At the PBE+D3 level, a (11-20)-oriented CuZn surface [R-3m, #166] (5.3 Å thin film) (remark: doubtful: it includes the strain energy of another functional's geometry) shows a surface energy of 1.8 J m⁻².
At the PET-OMat-S (machine-learned potential) level, NiCuAl3 [P3m1, #156] shows a single-crystal elastic constant C44 of 72.95 GPa.
According to PW91, an isolated sheet of alpha-germanium selenide (1L nanosheet) has an ionization potential (IP) of 4.5 eV. In the lab, GeSe (orthorhombic layered, Pnma) shows an ionisation energy of 5.48 eV (XPS).
According to PET-OMat-S (machine-learned potential), CoNiSi2As2 [R3m] (remark: doubtful: it relaxed to a cell whose proportions differ from the given one's by over 8%) has a volume of 15 A^3/atom.
At the WC level, a (11-20)-oriented ordered Ga0.8Al0.2P0.8As0.2 surface [R3m, #160] (3.9 Å thin film) (remark: doubtful: it includes the strain energy of another functional's geometry) shows a surface energy of 0.7 J m⁻².
According to HSE06@PBE, In2AlN3 [Cmc2_1, #36] has a calculated minimum direct energy gap of 2.001 eV.
According to DFT-LDA, indium on the germanium site (InGe) (site 1 of 2) in CuGaGe2O6 [R3, #146] (sublattice concentration 1/8) has a lattice parameter a of 5.005 Å, a c-axis lattice parameter of 13.24 Å, an average distance from the dopant site to its 6 nearest neighbors of 2.106 Å and a volume change per atom of 2.224 %.
At the DFT (PBEsol) level, neutral niobium on the tantalum site (NbTa) in TaNbN [P3m1, #156] (27-atom supercell, elemental reference states) shows an E_form of 0.0 eV.
According to PBE+D3(BJ), HfSnS4 [C2/m, #12] has an E_f of -1.1 eV/atom.
At the r2SCAN meta-GGA level, aluminum on the gallium site (AlGa) (next to 3 As and 1 Sb) in CuPt-type GaAs0.5Sb0.5 (sublattice concentration 1/14) shows a substitutional energy of -0.2 eV.
According to DFT (PBE), the (100) surface of FeNiB2 [Pmn21] (6.1 Å film) (remark: doubtful) has a mean distance to the closest neighbouring atom of 1.926 Å, a film thickness measured between the outermost atomic centers of 4.658 Å and a min. internuclear distance of 1.787 Å.
According to BLYP, a (100) film of ZrO2 (about 9 Å thick, with Sn for the outermost Zr) has a calculated electronic band gap of 0.6 eV.